First-principles data

HSE06+D3(BJ) run on C12H12Br2Cl2AuN2 (P-1), +1.2% strain applied along the [100] axis finished: density of states within about 0.4 eV of the Fermi level = 0.091 states/eV per atom
HSE06 hybrid DFT run on antifluorite potassium hexachlororhenate(IV) (Fm-3m) (remark: not the ground state) finished: formation energy = -1.42 eV per atom; vs experimental value: formation enthalpy = -1333 kJ/mol
r2SCAN+D3(BJ) run on Ti4S2Se5Te (P3m1) finished: density = 4.951 g/cm³, mean distance to the nearest neighbour = 2.519 Å, lattice constant a = 3.524 Å, lattice constant c = 24.27 Å, mean distance from the Ti site to its 6 nearest neighbours = 2.542 Å
HSE06 hybrid DFT run on Cd3Mg3S2Se4 (P3m1), -2% strain applied along the [11-20] axis finished: calculated band gap = 2.18 eV
DFT-LDA run on Cu3Ag (Pm-3m), cell parameters taken from Pt3Ag finished: density of states within about 0.2 eV of the Fermi level = 0.372 states/eV per atom, mean Fermi velocity = 8.916 10⁵ m/s
DFT (PBEsol) run on cubic calcium fluoride, (110) in-plane biaxial strain of +3%, no out-of-plane cell relaxation finished: hole mass (harmonic mean over directions) = 2.004 m_e, energy relative to the unstrained cell = 13.63 meV/atom, mean in-plane stress, positive in tension = 5.094 GPa
SCAN run on Sb2SSe2 (P-3m1) finished: calculated smallest direct gap = 0.178 eV; vs experimental value: Sb2SSe2 (alloy, Pnma): band gap = 1.25 eV (nanostructure, optical absorption)
HSE06+D3(BJ) run on Hf3Se4Te2 (C2/m), at 1 GPa finished: calculated band gap = 0.37 eV
SevenNet-0 (machine-learned potential) run on B2 W0.5Mo0.5, +2% equibiaxial strain in (001) finished: lowest optical phonon at the zone centre (negative if imaginary) = 89.49 cm⁻¹
optB88-vdW run on V3CP (Cmcm) finished: density of states within about 0.2 eV of the Fermi level = 0.758 states/eV per atom
PBEsol+SOC run on MoCu3S4 (P-43m), cell parameters taken from MoCu3Se4 finished: magnetic moment = 0.12 μB per atom
HSE06 hybrid DFT run on LiCuAg3Zn4 (Imm2), +1.5% biaxial strain in the (010) plane finished: volume = 15.6 Å³ per atom